NiMgO2 [C2/m], element: Ni
functional: PBEsol+U+V (U and V by linear response)
Eg (PBEsol+U+V): 3.60 eV

LaSbSiO6 [P312]
functional: DFT-r2SCAN
total magnetic moment per atom: 0.00 Bohr magnetons per atom

Au2MgO6 [P-31m]
functional: DFT-HSE06
calculated band gap: 2.35 eV

Mn2CO6Se [P2_1/m]
functional: r2SCAN+U
volumetric mass density: 4.26 g/cm³
energy relative to competing phases: 49 meV per atom

GaZnLa [P6_3mc]
functional: DFT-r2SCAN
total magnetic moment per atom: 0.00 Bohr magnetons per atom

Rb2TiB2O6 [R-3m], nonmagnetic calculation
functional: r2SCAN+rVV10
K0: 88 GPa

RhGe3BP4 [P1]
functional: DFT-HSE06
calculated smallest direct band-gap energy Eg,dir: 1.82 eV

KRbGeF6 [P6_3mc]
functional: HSEsol
calculated smallest direct band-gap energy Eg,dir: 8.84 eV
volumetric mass density: 3.74 g/cm³
energy relative to competing phases: 0 meV per atom

Lu2Ni2Pb [P4/mbm], no spin
functional: DFT-r2SCAN
formation energy from the elements: -0.48 eV atom⁻¹

Cu2Pt6B [Fm-3m]
functional: DFT-r2SCAN
total magnetic moment per atom: 0.00 Bohr magnetons per atom

Al2Be3EuO7 [R3m]
functional: DFT-r2SCAN
cell volume per atom: 8.9 Å^3/atom

BiLuO3 [Pnma], gap: HSE06, wavelength: 589, thickness: 500
functional: r2SCAN with independent particles and HSE06's gap
electronic contribution to the relative permittivity at the independent-particle level: 5.20

OsLu2Cl2 [R-3m]
functional: r2SCAN+rVV10
cell volume per atom: 21.9 Å^3/atom

CsCuF6 [R-3m]
functional: DFT-r2SCAN
formation energy from the elements: -1.64 eV atom⁻¹

K2MoO4 [C2/m]
functional: DFT-HSE06
calculated band gap: 5.88 eV

Cr2Ba3O8 [R-3m]
functional: DFT-r2SCAN
cell volume per atom: 15.7 Å^3/atom
expt.: volume = 15.74 Å³/atom (diffraction)

SrSn2As2 [R-3m]
functional: r2SCAN+rVV10
G: 35 GPa
Young's modulus (Y): 85 GPa

K5AuAs2 [P63/mmc]
functional: r2SCAN+rVV10
cell volume per atom: 33.5 Å^3/atom
expt.: volume = 34.15 Å³/atom (diffraction)

SnSr2 [Pnma], start: r²SCAN
functional: GW (G0W0 from r2SCAN)
calculated band gap: 0.75 eV

Li2CaGeO4 [I-42m]
functional: DFT-PBE
cell volume per atom: 11.3 Å^3/atom
expt.: volume = 10.89 Å³/atom (diffraction)

Ni4ScB2 [P4_2/mnm]
functional: DFT-r2SCAN
volumetric mass density: 7.00 g/cm³
energy relative to competing phases: 30 meV per atom
E_coh per atom: 5.48 eV atom⁻¹
D(EF): 0.45 per eV per atom

PtIrRh [I4mm]
functional: DFT-r2SCAN
total magnetic moment per atom: 0.00 Bohr magnetons per atom

NaCaP [F-43m]
functional: r2SCAN+rVV10
volumetric mass density: 2.04 g/cm³
energy relative to competing phases: -42 meV per atom
E_coh per atom: 3.29 eV atom⁻¹

GaGd [Cmcm]
functional: DFT-r2SCAN
volumetric mass density: 7.72 g/cm³
E_coh per atom: 4.13 eV atom⁻¹
D(EF): 0.65 per eV per atom

VCsF4 [P4/mmm]
functional: a study of an altermagnet's splitting in HSE06 (with r2SCAN+U's k-mesh correction)
average altermagnetic spin splitting (HSE06): 0.002 eV

WVMn2O6 [P1]
functional: r2SCAN+U
cell volume per atom: 11.0 Å^3/atom

Rb2GeBr5Cl [I4mm]
functional: HSE06+D3
cell volume per atom: 29.9 Å^3/atom

VCr2O6 [Cmcm]
functional: r2SCAN+U
volumetric mass density: 4.06 g/cm³
energy relative to competing phases: 41 meV per atom

ZnSc2Se4 [Fd-3m], compare: mixture
functional: PBE against the same mixture
formation energy from competing phases (GGA-PBE): 20 meV per atom

NiLi2O3 [C2/m]
functional: r2SCAN+U
K0: 133 GPa

KBeGaAs2 [I-4m2]
functional: r2SCAN+rVV10
volumetric mass density: 4.11 g/cm³
energy relative to competing phases: 42 meV per atom
E_coh per atom: 3.26 eV atom⁻¹

AcTe2 [P4/nmm]
functional: DFT-PBE
cell volume per atom: 34.9 Å^3/atom